First-principles data

Formula  Space group  Case  Theory  Remark  Result  measured
SnS2 (tin disulfide)  R-3m, rhombohedral  +4.5% uniaxial strain along [1-100]  PET-MAD-S 1.6+D3(BJ) (machine-learned potential)  without LO-TO splitting  maximum zone-center phonon frequency (no LO-TO splitting) 361 1/cm  unstrained SnS2 (P-3m1): highest zone-centre phonon 339 cm⁻¹ (single crystal, room-temperature far-infrared reflectivity)
W2MoSi2C5  P3m1, trigonal  -  HSE12  -  density of electronic states g(E) within roughly 0.2 eV on either side of the Fermi level 0.271 states/eV per atom  -
SrAgLaIn  P4mm, tetragonal  -  SCAN+rVV10  -  volume per atom 29.7 Å3/atom  -
In3P2As  Pmm2, orthorhombic  -  GFN1-xTB (tight binding)  -  polycrystalline shear modulus in the Voigt-Reuss-Hill approximation 19.17 GPa; Young's modulus E in the Hill approximation 52.18 GPa; Poisson's ratio from the Hill-averaged bulk and shear moduli 0.361; empirically predicted hardness H_V 2.895 GPa; longitudinal wave velocity of the polycrystalline aggregate 4.227 km/s; speed of sound (shear waves, polycrystal) 1.972 km/s  -